Computed values

We ran AM05 on CrNi₆Sn (P4/mmm) (remark: doubtful: it includes the strain energy of another functional's geometry) and found that its formation energy per atom is -0.08 eV per atom.
We ran HSE06+D3 on Zn2In2S5 (R3m) and found that its computed bandgap is 1.03 eV. Experimentally, it has a band gap of 2.62 eV (IIIa, 300 K, direct, E perpendicular to c, reflection).
We ran PBEsol on Ru₃Co₄Ga (P4/mmm) and found that its volume per atom is 11.7 A^3/atom.
When Li₄Sr₄As₃P (Pm) (under an applied pressure of 3 GPa) is calculated with BEEF-vdW, the effective mass of electrons is 0.52 m0.
We ran PET-OMat-S (machine-learned potential) on Cu₃Ag₃Sn₂In₂ (Pm) and found that its incompressibility is 70 GPa.
When CsScH2P2O8 (P21/c) is calculated with HSEsol+SOC, the computed smallest valence-to-conduction band gap at the same k-point is 7.091 eV.
We ran PBEsol on VCr₂ (P2₁/m) and found that its average DOS within approximately ±0.2 eV of the Fermi level is 0.608 states/eV per atom.
We ran DD-r²SCANH on C₄H₁₂Al₂B₁₂Cl₁₂ (P2₁/c) (under an applied pressure of 3 GPa) and found that its computed smallest valence-to-conduction band gap at the same k-point is 5.679 eV.
When CoNi (R3̄m) is calculated with RPA@PBEsol (remark: doubtful: it includes the strain energy of another functional's geometry), the total energy with respect to the P4/nmm structure is 7.01 meV per atom.
When diphosphorus trisulfide (P2₁/c) is calculated with rev-vdW-DF2, the direction-averaged hole mass m_h (harmonic mean) is 1.203 m0.
When CsRb3Pd2H8 (P-4) (at 4 GPa) is calculated with HSE06, the computed smallest valence-to-conduction band gap at the same k-point is 4.323 eV and the direction-averaged hole mass m_h (harmonic mean) is 1.618 m0.
When MgSiAsP (C2) (C2 ordered phase) is calculated with SevenNet-0 (machine-learned potential), the Voigt–Reuss–Hill shear modulus is 21.89 GPa, the Hill-averaged Young's modulus is 58.98 GPa, the highest Γ-point phonon frequency of the simulation cell is 428.6 cm⁻¹, the energy relative to the I212121 ordering is 3.013 meV per atom, the VRH Poisson's ratio is 0.347 and the longitudinal wave speed c_L in a polycrystal is 5.673 km/s.
When Cu₂Te₃ (R3̄m) is calculated with r²SCAN+D3(BJ), the average DOS within approximately ±0.2 eV of the Fermi level is 0.553 states/eV per atom.
We ran GFN1-xTB (tight binding) on rock-salt titanium carbide and found that its Voigt–Reuss–Hill shear modulus is 140.0 GPa, its Hill-averaged Young's modulus is 358.7 GPa, its elastic tensor component C11 is 463.1 GPa, its elastic tensor component C12 is 177.4 GPa, its elastic tensor component C44 is 138.2 GPa and its VRH Poisson's ratio is 0.281. When it is measured, the shear modulus is 182 GPa (isotropic average of measured elastic constants), the Young's modulus is 450 GPa (fibre), the C11 is 512 GPa (single crystal), the C12 is 113 GPa (NaCl structure), the C44 is 175 GPa (NaCl structure) and the Poisson's ratio is 0.19.
When Fe₂Pt₃Ni₂ (Cm) (-3% equibiaxial strain in (010), other strain components zero) is calculated with PBEsol, the average nearest-neighbour interatomic distance is 2.475 Å, the shortest Fe nearest-neighbour distance is 2.392 Å and the largest Fe–ligand distance in the first coordination shell is 2.706 Å.
We ran WC on ScB12 (Fm-3m) (at 1.5 GPa) and found that its computed bandgap is 0.00 eV. As measured, ScB12 (phase not stated) at ambient pressure has a band gap of 0 eV (a metal, no gap).